First-principles data

Experiment gives TaPd3 (I4/mmm) a volume of 15.01 Å³/atom (diffraction). At the EAM (force field) level, TaPd3 (P63/mmc) shows a volume of 15.7 Å³/atom.

According to PBEsol, Ba2LuSbO6 (Fm-3m) has a volume of 14.5 Å³/atom.